DFT results

Crystal & Symmetry & Method & Remark & Result & measured \\
\hline
SrIn₂As₂ & P6₃/mmc & rev-vdW-DF2 & - & a 4.266 Å; unit-cell parameter c 18.128 Å & a = 4.222, c = 18.11 Å (hexagonal EuIn2P2 type, single crystal, 200 K, single-crystal X-ray diffraction) \\
perovskite NaOsO₃ & - & r²SCAN & - & a 5.376 Å; b lattice parameter 7.562 Å; unit-cell parameter c 5.314 Å & a = 5.384, b = 7.58, c = 5.328 Å (synchrotron powder XRD, on the paper's own axes) \\
CuSO4·5H2O & P-1 & optB86b-vdW & - & mean atomic volume 8.6 Å3/atom & volume = 8.55 Å³/atom (295 K, diffraction) \\
B2 ScAl & - & BLYP & - & mean atomic volume 19.9 Å3/atom & - \\
alpha-AgGaO₂ & R-3m & AM05 & - & polycrystalline shear modulus G 49.7 GPa; tensile modulus (isotropic) 134 GPa; Poisson's ratio (polycrystalline average) 0.353; elastic constant C11 241 GPa; elastic constant C12 87.9 GPa; elastic constant C13 80.8 GPa & - \\
pyrite-type NiS2 & Pa-3 & HSE06+D3 & D3 may have made this false & theoretical bandgap energy 2.20 eV & band gap = 0.3 eV (cubic pyrite, 300 K, optical studies) \\
NdAlGe & I4₁md & HSE06+D3 & - & a 4.182 Å; unit-cell parameter c 14.481 Å & a = 4.236, c = 14.657 Å (LaPtSi-type tetragonal, 300 K, powder XRD) \\
CsOH & Cmc2₁ & optB88-vdW & - & formation energy per atom -1.45 eV/atom & CsOH (Cmcm): formation enthalpy = -406.7 kJ/mol (298 K) \\
BaZnOS & Cmcm & RPBE & - & a 4.025 Å; b lattice parameter 13.246 Å; unit-cell parameter c 6.249 Å & a = 3.962, b = 12.854, c = 6.117 Å (240 K, diffraction, on the paper's own axes) \\
BaH₂ & Pnma & optB88-vdW & - & formation energy per atom -0.64 eV/atom & formation enthalpy = -40.9 kcal/mol (298 K) \\
β-K₃AlF₆ & - & revTPSS & - & mean atomic volume 15.7 Å3/atom & - \\
Rb₂CuCl₄ & Cmce & r²SCAN & - & mean atomic volume 28.6 Å3/atom & volume = 28.70 Å³/atom (diffraction) \\
TiCl₄ & P2₁/c & HSEsol & - & theoretical bandgap energy 4.92 eV & - \\
orthorhombic LiInS₂ & - & GGA-PBEsol & - & formation energy per atom -0.95 eV/atom & - \\
Na₇Co₂O₆ & C2/c & revPBE+D3 & - & formation energy per atom -1.28 eV/atom & - \\
tetragonal BaMoO₄ & - & r²SCAN0 & - & elastic constant C33 89.5 GPa; elastic constant C44 30.2 GPa; elastic constant C66 35.9 GPa & - \\